First-principles data

When rubidium sodium gold silicide (RbNa2AuSi4) [Pmmn] is calculated with r2SCAN+rVV10, the volume is 24.9 A^3/atom.
We ran r2SCAN0 on AlBO3 [Pbca] and found that its volume is 7.6 A^3/atom. When AlBO3 (R-3c) is measured, the volume is 7.91 Å³/atom (diffraction).
When Cl13H3N2Si2 [P1] is calculated with PBE+D3, the volume is 24.9 A^3/atom.
When Ba3Sb2B2Se8 [C2/m] is calculated with r2SCAN+rVV10, the volume is 30.2 A^3/atom.
When Mn2O7Se2 [C2] is calculated with r2SCAN+U+rVV10, the volume is 13.3 A^3/atom.
We ran r²SCAN on thallium tin fluoride (Tl2SnF6) [Fm-3m] and found that its volume is 18.2 A^3/atom.
When Br3NSe2 [C2] is calculated with r2SCAN+D4, the volume is 28.9 A^3/atom.
We ran GGA-PBE on Mg3Au2In3 [P4/mmm] and found that its volume is 21.9 A^3/atom.
We ran r²SCAN on BaPd2PbAs [I4/mmm] and found that its volume is 23.4 A^3/atom.
We ran GGA-PBE on cerium osmium silicide (CeOs2Si2) [I4/mmm] and found that its volume is 17.2 A^3/atom.
When intermetallic Ca2Sn [Pnma] is calculated with r²SCAN, the volume is 31.9 A^3/atom.
We ran r2SCAN+rVV10 on bismuth rhodium sulfide (BiRhS) [P213] and found that its volume is 19.4 A^3/atom.